Formula & Symmetry & System & experimental value & Theory & Remark & Result \\
\hline
Al9Ga6AsP11Sb3 & #5 & - & - & HSE06 & - & lattice constant a 5.620 Å; lattice constant b 28.09 Å; lattice constant c 8.886 Å \\
K2PuCl6 & C2/m & (110) surface, 11.7 Å film & - & PBEsol & doubtful: the cells may differ in a second way, such as a distortion that only some of them made, so their differences needn't come from the stated change & surface energy 0.03 J/m2 \\
Al3Sc5 & #139 & (100) facet, 6.5 Å thick film & - & HSE06 & - & work function 3.33 eV \\
ordered In0.5Al0.5Se & #15 & (001) facet, 9.8 Å thick film & - & PBEsol & - & ionization energy 4.72 eV \\
Mn2PbO6 & #162 & (11-20) facet, 4.9 Å thick film & - & LDA & not the ground state; doubtful: it includes the strain energy of another functional's geometry & surface energy 0.94 J/m2 \\
PtNi2CuAl4 & Pmmm & - & - & v2-sregTM & - & density of states within about 0.4 eV of the Fermi level 0.325 states/eV per atom \\
double perovskite NaCs2SbCl6 & #225 & neutral oxygen at an interstitial site (O_i), 30-atom supercell & - & HSE06 & - & largest shift of a host atom 0.914 Å \\
Mn3Ta2Hf & - & (110)-oriented film, ~9 Å thick, outermost Mn replaced by Re & - & HSE06 & - & computed band gap 0.00 eV \\
AlTaY & #129 & - & - & HSE12 & - & density of states within about 0.2 eV of the Fermi level 0.362 states/eV per atom \\
Mo2TiWTe8 & #1 & neutral titanium-on-molybdenum antisite defect (TiMo) (site 1 of 2), 24-atom simulation cell, with respect to the elemental phases & - & rVV10 & doubtful: it relaxed to a cell whose proportions differ from the given one's by over 8% & defect formation energy -0.63 eV \\
ZnAcPO & #129 & phosphorus-site silicon (SiP), 1 in every 8 substituted & - & PBEsol & - & computed gap between filled and empty levels 0.000 eV \\
NiPtCoFe & #119 & - & Fe0.25Co0.25Ni0.25Pt0.25 (alloy, Fm-3m): saturation moment per atom = 1.464 μB (magnetization isotherm at 50 K) & r2SCAN+rVV10 & - & net moment 1.51 μB/atom \\
Ti2HfBa3O9 & #38 & oxygen-site nitrogen (NO) (next to 2 Ti), x_N = 11.1% & - & WC & - & net spin moment of the cell 1 μB; largest spin moment on one atom 0.606 μB \\
ordered Hf0.75Ti0.25O2 & #215 & neutral titanium interstitial (Ti_i), 24-atom simulation cell, with respect to the elemental phases & - & LAK & doubtful: it includes the strain energy of another functional's geometry & defect formation energy 3.19 eV \\
Pt2Ag & - & (11-20) film, about 12 Å thick ({110} on the underlying cubic axes), with Au for the outermost Ag & - & optPBE-vdW & - & density of states within about 0.2 eV of the Fermi level 1.168 states/eV per atom \\
Cu2GdSi2 & #139 & - & ordered moment = 7.2 μB (for Gd, give or take 0.4, at 2 K) & r2SCAN & - & density of states within about 0.2 eV of the Fermi level 0.230 states/eV per atom; spin polarisation near the Fermi level -2.83 %; largest spin moment on one atom 6.810 μB \\
Mo4W3Nb4 & - & (110)-oriented film, ~9 Å thick, indexed on the ordered crystal's axes, outermost W replaced by Ta & - & HSEsol & - & computed band gap 0.00 eV \\
Ti2NbSi2 & P4/mbm & - & - & mBEEF & - & volume 15.2 Å³/atom \\
In7Ag4Au & #38 & neutral gold-on-indium antisite defect (AuIn) (10-fold site), 24-atom supercell & - & rev-vdW-DF2 & - & density of states within about 0.4 eV of the Fermi level 0.370 states/eV per atom \\
Al3GaLa & #107 & (100) facet, 8.5 Å thick film & - & r2SCAN & - & density of states within about 0.2 eV of the Fermi level 0.429 states/eV per atom \\
HfTi2VN4 & P4mm & O substituting for N (next to 1 Hf and 5 Ti), 1 in 16 & - & OFR2 & - & density of states within about 0.4 eV of the Fermi level 0.546 states/eV per atom \\
AlWNbTi & #99 & (110) facet, 11.5 Å thick film & - & rev-vdW-DF2 & - & density of states within about 0.2 eV of the Fermi level 0.768 states/eV per atom \\
Ru3Mo2Si3Ge2 & #10 & neutral ruthenium vacancy defect (VRu) (next to 2 Ge, 2 Mo, 4 Ru and 6 Si), 30-atom simulation cell, with respect to the elemental phases & - & r2SCAN & - & defect formation energy 1.73 eV \\
La2NiCuGe2 & P-6m2 & (11-20) surface, 8.3 Å film & - & r2SCAN & - & work function 3.68 eV \\
CrIr3 & Pm-3m & - & - & PBEsol+SOC & - & density of states within about 0.4 eV of the Fermi level 0.783 states/eV per atom; largest spin moment on one atom 1.583 μB; largest orbital moment on one atom, in size 0.045 μB \\
GaZnCuSe3 & #8 & zinc-site cadmium (CdZn), 1 in every 6 substituted & - & PET-OMat-S (machine-learned potential) & - & substitution energy 0.29 eV \\
In3Np & #221 & neptunium-site zirconium (ZrNp), 1 in every 8 substituted & - & r2SCAN & doubtful: the moment doesn't fit the electron count, so bands are partly filled on this k-mesh & net spin moment of the cell 6.859 μB; largest spin moment on one atom 4.084 μB \\
RhTlFr2F6 & #225 & (110) facet, 9.8 Å thick film & - & r2SCAN & - & electron affinity 3.40 eV \\
LiTaO2 & P63/mmc & (11-20) surface, 7.2 Å film & - & HSE06 & - & computed band gap 0.65 eV \\
Cd4ZnS4Te & Cm & neutral Cd vacancy (site 2 of 4), 30-atom cell, from the pure elements & - & r2SCAN & - & defect formation energy 1.84 eV \\
SnIn2S5 & #1 & indium-site aluminum (AlIn) (site 1 of 2), 1 in every 8 substituted & - & LDA & doubtful: it includes the strain energy of another functional's geometry & substitution energy -1.34 eV \\
Ge2Te3 & #166 & (11-20) facet, 6.1 Å thick film & - & PBEsol & - & density of states within about 0.2 eV of the Fermi level 0.421 states/eV per atom \\